| Formula | Symmetry | Method | Remark | Theoretical band gap [eV] | measured |
|---|---|---|---|---|---|
| Rb2MnI4 | #11 | HSE | - | 4.4 | - |
| Sc4N2S3 | #12 | HSE | - | 2.4 | - |
| BaCa2Zn6 | #191 | r²SCAN | - | 0.0 | - |
| TmPt2Si | #62 | r²SCAN | 4f levels left out | 0.0 | - |
| Sc2Ni3Al | #194 | r²SCAN | - | 0.0 | - |
| CsLaCu2P2 | #164 | r²SCAN | - | 0.0 | - |
| SrPuV2O8 | #119 | HSE | - | 3.2 | - |
| K3TiBr6 | #14 | HSE | - | 2.7 | - |
| La2YCoSn | #123 | r²SCAN | - | 0.0 | - |
| CrMnGa | #107 | HSE | - | 0.0 | - |
| NaGa(CO3)2 | #148 | HSE | - | 5.9 | - |
| Rb3BeH5 | #140 | HSE | - | 4.5 | - |
| AgCo3Pd2Se8 | #160 | r²SCAN | - | 0.0 | - |
| Li4CrPo3O12 | #3 | r²SCAN | - | 0.7 | - |
| LiTl3Mn2Br9 | #164 | HSE | - | 0.0 | - |
| LaScP2 | #166 | HSE | - | 0.0 | - |
| Bi4Cu3V2O14 | P-1 | HSE | - | 3.5 | - |
| V2MnGe | #40 | r²SCAN | - | 0.0 | - |
| La2AgGaSe5 | #36 | HSE | - | 1.6 | - |
| MnCoGa2 | #123 | r²SCAN | - | 0.0 | - |
| Rb2W2O7 | #55 | HSE | - | 3.4 | - |
| Ba2BiAlS5 | Pnma | HSE | - | 3.3 | - |
| NbAsPCl13 | #36 | HSE | - | 3.4 | - |
| EuPtSn | #62 | HSE | - | 0.0 | - |
| K3PaU2Te6 | C2/m | HSE | - | 0.0 | - |
| Lu5In3 | #193 | r²SCAN | - | 0.0 | - |
| ThNi2H2 | #191 | r²SCAN | - | 0.0 | - |
| TaMoO4 | I41md | HSE | - | 0.4 | - |
| Ba2CaB6O12 | R-3 | GW (G0W0 from r2SCAN) | - | 8.2 | optical gap = 6.97 eV (single crystal, UV transmission cutoff) |
| Ag4PaF10 | #87 | r²SCAN | - | 0.0 | - |
| Cs2SnAs2Se9 | #4 | HSE | - | 1.4 | Cs2SnAs2Se9 (monoclinic): band gap = 1.45 eV |
| La2Si3 | #2 | r²SCAN | - | 0.0 | - |